Hf2TaC3 [P-3m1] was studied in SevenNet-l3i5 (machine-learned potential) (remark: without LO-TO splitting), where its highest Γ-point phonon frequency equals 624 cm⁻¹.
CdTe was studied in CHGNet 0.3.0 (machine-learned potential) (remark: without LO-TO splitting), where its highest Γ-point phonon frequency equals 99 cm⁻¹. Experiment gives CdTe (F-43m) a highest zone-centre phonon of 141 cm⁻¹ (Raman scattering).